First-principles data

Crystal & Space group & Case & Functional & Remark & Result & lab value \\
\hline
kesterite Cu$_{2}$ZnSnSe$_{4}$ & I$\bar{4}$ & under 3 GPa pressure & PET-OMAD-S (machine-learned potential) & - & average κ$_{L}$ at 300 K 6.249 W m⁻¹ K⁻¹; lattice thermal conductivity perpendicular to the c axis at 300 K 6.186 W m⁻¹ K⁻¹; lattice thermal conductivity κ$_{L}$ along c at 300 K 6.374 W m⁻¹ K⁻¹; orientation-averaged phonon thermal conductivity at 300 K for isotopically pure material 6.365 W m⁻¹ K⁻¹ & Cu2ZnSnSe4 (I-4) at ambient pressure: thermal conductivity = 3.2 W/(m K) \\
VIrAl$_{2}$ & P4/mmm & - & SCAN & - & ΔH$_{f}$ -0.6 eV/atom & - \\
ZrRuCoAl & F$\bar{4}$3m & - & DFT-r2SCAN & - & atomic volume 15 Å3/atom & - \\
CuAgCoBr$_{4}$ & I$\bar{4}$ & [110] axis strained uniaxially by +3% & DFT-PBEsol & - & net magnetization 0.4 μ_B/atom & - \\
SrAlGaB$_{2}$O$_{7}$ & R3 & - & optPBE-vdW & - & atomic volume 15 Å3/atom & - \\
BaSrSc$_{2}$S$_{6}$ & Cm & - & DFT-r2SCAN & - & ΔH$_{f}$ -2.0 eV/atom & - \\
N2S3O2 & C2/c & - & rVV10 & - & atomic volume 17 Å3/atom & - \\
Ca2Ge & Fm-3m & - & DFT-PBEsol & without LO-TO splitting & highest phonon wavenumber at q = 0 (without LO–TO splitting) 190 cm^-1 & - \\
HgZnC$_{4}$N$_{4}$S$_{4}$ & I$\bar{4}$ & - & DD-r2SCANH & - & computed electronic band gap 4.9 eV & - \\
NiCuIn & Imma & - & DFT-r2SCAN & - & density of states within about 0.2 eV of the Fermi energy 0.400 states/eV per atom; direction-averaged ω$_{p}$ 4.167 eV; orientation-averaged ρλ product 15.84 10⁻¹⁶ Ω m² & - \\
YAl$_{2}$S$_{3}$ & P$\bar{3}$m1 & - & PET-OMat-S (machine-learned potential) & - & Hill-averaged shear modulus G$_{H}$ 41.96 GPa; Young's modulus (Voigt–Reuss–Hill average) 103.9 GPa; elastic tensor component C$_{11}$ 109.4 GPa; elastic tensor component C$_{12}$ 23.73 GPa; elastic tensor component C$_{13}$ 54.60 GPa; elastic tensor component C$_{33}$ 121.8 GPa & - \\
Ti$_{2}$NbSi$_{2}$ & P4/mbm & - & WC & - & density of states within about 0.4 eV of the Fermi energy 0.514 states/eV per atom & - \\
NiAs-type PtSn & P6$_{3}$/mmc & - & HISS & without LO-TO splitting & highest phonon wavenumber at q = 0 (without LO–TO splitting) 200 cm^-1 & - \\
NiO2 & P63mc & +1.5% biaxial strain in the (0001) plane & r2SCAN+D3(BJ) & - & atomic volume 10 Å3/atom & - \\
orthorhombic CsPbBr$_{3}$ & - & [001] axis strained uniaxially by -0.8% & DFT (LDA) & - & atomic volume 34 Å3/atom & unstrained CsPbBr3 (Pnma): volume = 39.83 Å³/atom (diffraction) \\
L12 TiPd$_{3}$ & - & - & DFT-HSE06 & - & density of states within about 0.2 eV of the Fermi energy 0.304 states/eV per atom; Fermi-surface average of v$_{F}$ 3.142 10⁵ m/s & - \\
Cd3Zn4Te7 & R3m & - & Stillinger-Weber (force field) & without LO-TO splitting & highest phonon wavenumber at q = 0 (without LO–TO splitting) 269 cm^-1 & - \\
CoNiB & Fmmm & - & r2SCAN+rVV10 & - & net magnetization 0.5 μ_B/atom & - \\
gray antimony (Sb) & - & -3% (10$\bar{1}$0) biaxial strain & PET-OMAD-S (machine-learned potential) & - & atomic volume 29 Å3/atom & unstrained Sb (R-3m): volume = 29.96 Å³/atom (4 K, diffraction) \\
ordered Mg$_{0.8}$Zn$_{0.2}$O & Immm & - & AK13 & - & computed smallest direct gap 4.851 eV & - \\
KLaHf$_{2}$O$_{6}$ & P4/mmm & - & DFT-PBEsol & - & ΔH$_{f}$ -3.4 eV/atom & - \\
rock-salt InP & - & +0.5% (110) biaxial strain & CHGNet 0.3.0 (machine-learned potential) & - & atomic volume 21 Å3/atom & unstrained InP (F-43m): volume = 25.27 Å³/atom (diffraction) \\
WS$_{2}$O & P6/mmm & - & HSE12s+SOC & - & density of states within about 0.4 eV of the Fermi energy 0.256 states/eV per atom & - \\
LiCd2AlSe4 & I-4 & at 2 GPa & DFT-r2SCAN & - & volumetric strain -3.927 % & - \\
Ir2CuZn & P4mm & +1.5% uniaxial strain along [100] & optB88-vdW & - & computed electronic band gap 0.0 eV & - \\
Ca2CN2F2 & P-3m1 & - & revTPSS & - & atomic volume 14 Å3/atom & - \\
tetragonal perovskite KNbO$_{3}$ & - & [001] axis strained uniaxially by -1% & DFT-PBEsol & - & minimum optical phonon frequency ω$_{min}$ at the Γ point (imaginary modes negative) -139.2 cm^-1; average ε$_{∞}$ 5.894; n$_{∞}$ (orientational average) 2.428; birefringence Δn (n$_{e}$ − n$_{o}$) -0.186 & unstrained KNbO3 (Amm2): electronic permittivity = 4.69, refractive index = 2.3; unstrained KNbO3 (orthorhombic, Amm2): size of the birefringence = 0.1323 (single crystal, at 1064 nm) \\
CaMgO$_{2}$ & Pmmn & +0.8% (001) biaxial strain & DFT-PBEsol & - & minimum optical phonon frequency ω$_{min}$ at the Γ point (imaginary modes negative) 89.73 cm^-1; average ε$_{∞}$ 3.677; n$_{∞}$ (orientational average) 1.917 & - \\
AgSO4 & P-1 & +3% biaxial strain in the (010) plane & DFT-PBEsol & without LO-TO splitting & highest phonon wavenumber at q = 0 (without LO–TO splitting) 1080 cm^-1 & unstrained AgSO4 (beta, monoclinic CuSO4-related, P21/c): highest zone-centre phonon = 1184 cm⁻¹ (powder, Raman spectroscopy) \\
MoPt$_{2}$Ni$_{2}$ & C2/m & - & SevenNet-0 (machine-learned potential) & doubtful: it relaxed to a cell whose proportions differ from the given one's by over 8% & Hill-averaged shear modulus G$_{H}$ 48.93 GPa; Young's modulus (Voigt–Reuss–Hill average) 137.2 GPa; Poisson's ratio from the Hill-averaged bulk and shear moduli 0.402; isotropic aggregate V$_{P}$ 4.493 km/s; transverse sound velocity v$_{t}$ of the polycrystalline aggregate 1.822 km/s; θ$_{D}$^el 257.4 K & - \\
Zr$_{2}$ZnN & Cmcm & - & PET-OMat-S (machine-learned potential) & without LO-TO splitting & highest phonon wavenumber at q = 0 (without LO–TO splitting) 518 cm^-1 & - \\
Ba$_{2}$CaH$_{6}$ & Fm$\bar{3}$m & - & DFT-r2SCAN & - & minimum optical phonon frequency ω$_{min}$ at the Γ point (imaginary modes negative) -312.4 cm^-1; average ε$_{∞}$ 4.149; n$_{∞}$ (orientational average) 2.037; birefringence Δn (n$_{e}$ − n$_{o}$) 0.000 & - \\